vdW-DF-cx run on MgCu2-type CaAl₂ finished: average volume per atom = 21.1 Å3/atom; vs measured: volume 21.49 Å³/atom (diffraction)
SevenNet-l3i5 (machine-learned potential) run on monoclinic TaVO₅ [P2₁/m, #11] finished: average volume per atom = 13.4 Å3/atom; vs measured: TaVO5 (Pnma): volume 16.19 Å³/atom (diffraction)
LDA run on trigonal Cd₃Se₂Te [P3m1, #156] finished: average volume per atom = 29.5 Å3/atom
revPBE run on WNb3 [P4/mmm], +1.6% biaxial strain in the (100) plane finished: average volume per atom = 18.0 Å3/atom